First-principles data

Within DFT (LDA), Cl$_2$IK$_3$ [P$\bar{6}$m2, hexagonal] (at 8 GPa) (remark: without LO-TO splitting) is found to have a top optical phonon of 268 cm-1.

GeSi$_3$ [P3m1, trigonal] (-2% biaxial strain in the (10-10) plane) was studied in Tersoff (force field) (remark: without LO-TO splitting), where its top optical phonon equals 540 cm-1. As measured, Si0.75Ge0.25 (diamond-type random alloy, Fd-3m) has a highest zone-centre phonon of 502 cm⁻¹ (film, 300 K, Raman scattering).

Within DFT-PBEsol, Cd$_2$S$_3$Sn [P$\bar{3}$m1, trigonal] (remark: without LO-TO splitting) is found to have a top optical phonon of 252 cm-1.

Within PBE+D3(BJ), S [P3$_2$21, trigonal] (at 1.5 GPa) (remark: without LO-TO splitting) is found to have a top optical phonon of 449 cm-1. In experiments on S (orthorhombic (rhombic), Fddd) at ambient pressure, the highest zone-centre phonon is 473 cm⁻¹ (polycrystal, 300 K, Raman-active Ag internal mode, Raman scattering).

marcasite-type OsP$_2$ (+2% uniaxial strain along [100], other dimensions held) was studied in DFT-r2SCAN (remark: without LO-TO splitting), where its top optical phonon equals 525 cm-1.

Within MACE-MPA-0 (machine-learned potential), Hg$_4$S$_5$Zn [I$\bar{4}$m2, tetragonal] (remark: without LO-TO splitting) is found to have a top optical phonon of 257 cm-1.

Within PW91, rock-salt PbS (remark: without LO-TO splitting) is found to have a top optical phonon of 53 cm-1. As measured, it has a highest zone-centre phonon of 65.04 cm⁻¹ (300 K, zone-centre TO phonon).

Within SevenNet-0 (machine-learned potential), CFe$_2$NTi$_4$ [P$\bar{3}$m1, trigonal] (remark: without LO-TO splitting) is found to have a top optical phonon of 545 cm-1.